We ran PET-OMAD-S (machine-learned potential) on W2ReO9 [Cmmm, #65] and found that its volume is 14 Å³/atom.

We ran PBE on NbSiC2 [P3m1] and found that its energy of formation is 0.0 eV/atom.

When Cu2PbO2 [C2/c, #15] is calculated with PBE, the mean electron mass is 0.43 m_e.

We ran vdW-DF2 on AlBN2 [Pmm2, #25] and found that its mean electron mass is 0.57 m_e.

When NbW3S7Se [Pm, #6] is calculated with PBE+D3(BJ), the volume is 18 Å³/atom.

When a nanosheet of Mo3S4Se2 (-0.5% biaxial strain in its plane) is calculated with PBE, the calculated smallest direct gap is 1.853 eV.

We ran PBE on zinc-blende ZnS [F-43m, #216] (remark: doubtful: it includes the strain energy of another functional's geometry) and found that its energy relative to the P63mc structure is -1.87 meV/atom.

In the lab, unstrained ZrO2 (P21/c) shows a volume of 11.70 Å³/atom (diffraction). We ran MACE-MPA-0 (machine-learned potential) on monoclinic ZrO2 (+1% uniaxial strain along [001]) and found that its volume is 12 Å³/atom.

When SnNbGe2 [Pmm2, #25] is calculated with PBEsol, the density of states within about 0.2 eV of the Fermi level is 0.377 states/eV per atom and the mean Fermi velocity is 3.531 10⁵ m/s.

When BaSrF2Cl2 [Imma, #74] (+0.5% uniaxial strain along [010]) is calculated with PBE, the calculated smallest direct gap is 5.686 eV.

We ran PBEsol on monoclinic InGaO3 (+4.5% biaxial strain in the (010) plane) and found that its longest distance from Ga to its first shell of neighbours is 1.935 Å and its strain normal to the (010) plane is -2.577 %.

As measured, Mg2Pb (Fm-3m) has a Debye temperature of 244 K (300 K). When Mg2Pb [Fm-3m] is calculated with PBEsol, the longitudinal speed of sound in a polycrystal is 3.593 km/s, the transverse speed of sound in a polycrystal is 2.058 km/s and the elastic Debye temperature is 228.1 K.